r²SCAN run on tetragonal BaMg4 [I4/mmm] finished: net spin moment = 0.00 μ_B/atom
r²SCAN run on orthorhombic LiTi2O4 [Imm2] finished: cell volume per atom = 9.9 Å^3/atom; vs observed: LiTi2O4 (Fd-3m): volume 10.55 Å³/atom (diffraction)